First-principles data

* monoclinic CdZn2Te3 [Cm], Zn(Cd) (q = 0) (site 1 of 2), 36-atom host supercell: PBE0@PBE calculated width of the largest electronic gap close to EF 2.400 eV, calculated energy separation between the highest filled and lowest empty states 2.400 eV
* W2B [I4/mcm], (101) surface, 7.2 Å film: r2SCAN surface energy σ 3.5 J m⁻²
* rhombohedral ScHgGaO4(11-20) surface [R3m], 6.7 Å slab: PBE electron affinity (EA) 4.2 eV
* monoclinic WMo2S2Se4 [Cm]: HSE06@PBE calculated lowest direct bandgap 1.729 eV
* SrCu2Sb2 [P4/nmm], (100) surface, 6.8 Å film: CHGNet 0.3.0 (machine-learned potential) surface energy σ 0.3 J m⁻²
* paraelectric SbSI, V(S) (q = 0), 24-atom host supercell: PBE0@PBE calculated width of the largest electronic gap close to EF 2.727 eV, calculated energy separation between the highest filled and lowest empty states 2.727 eV; vs expt.: undoped SbSI (paraelectric, Pnma): optical gap = 1.95 eV (300 K, optical absorption edge)
* orthorhombic SiP [Cmc21], sheet, 1 layer: r2SCAN+D3(BJ) calculated E_gap 2.2 eV; vs expt.: bulk SiP (Cmc21): band gap = 1.71 eV
* orthorhombic NbVAsP(100) surface [Imm2], 5.0 Å slab: PBE surface energy σ 2.2 J m⁻²
* Al2InGaTe3Se [Immm], (010) surface, 5.8 Å film: r2SCAN work function Φ 4.1 eV
* Nb4C2PS [P-6m2], under +2.4% of biaxial strain in the (0001) plane: RPBE density of states within about 0.4 eV of the Fermi energy 0.394 states/eV per atom
* Nowotny–Juza LiCdAs: PET-MAD-S 1.6 (machine-learned potential) mean atomic volume 21 A^3/atom
* orthorhombic MgCu2O3(100) surface [Pmmn], 4.1 Å slab: PBE work function Φ 5.0 eV
* trigonal Pt3Se4Te2 [P3m1], Bi(Te) (site 1 of 2), substitution level 1/8: PBE density of states within about 0.4 eV of the Fermi energy 0.294 states/eV per atom
* InGa3O6 [Cm]: PBEsol average nearest-neighbor distance around Ga (CN = 4) 1.901 Å
* tetragonal CdHgI4 [P-4m2], S(I) (next to 2 Cd), substitution level 1/16: PBE+D4 (remark: doubtful: the moment doesn't fit the electron count, so bands are partly filled on this k-mesh) total magnetization of the cell 0.730 μB, largest atomic spin magnetic moment 0.312 μB
* WMoGe2Si2 [Cmmm]: PET-MAD-S 1.6 (machine-learned potential) mean atomic volume 14 A^3/atom
* rhombohedral Ga4AlP5(11-20) surface [R3m], 3.8 Å slab: revPBE calculated E_gap 2.0 eV
* AuCuSn2 [R3], Ag substituting for Au (site 1 of 3), 1 in 6: r2SCAN+rVV10 density of states within about 0.4 eV of the Fermi energy 0.319 states/eV per atom
* orthorhombic SnSi2O6 [C222]: PBEsol (remark: doubtful: the cell and its end members may not have kept one structure) excess enthalpy over a mechanical mixture of P6422 SiO2 and P6422 SnO2 1.502 meV/atom
* monoclinic Na2CO3: HSEsol calculated width of the largest electronic gap close to EF 5.893 eV, calculated energy separation between the highest filled and lowest empty states 5.893 eV
* rutile MoO2(100) surface, 11.7 Å slab: PBE mean nearest-neighbour distance 1.977 Å, z_max − z_min of the slab's atomic positions 11.36 Å, shortest interatomic distance d_min 1.920 Å
* triclinic MnSb2F12 [P-1]: LDA average electron effective mass 0.71 m0
* rhombohedral Pb2CGe [R3m]: PET-OMat-S (machine-learned potential) single-crystal elastic constant C44 18.87 GPa
* RuGe2, slab cut parallel to the (111) plane, slab thickness of about 14 Å: PBE work function Φ 4.6 eV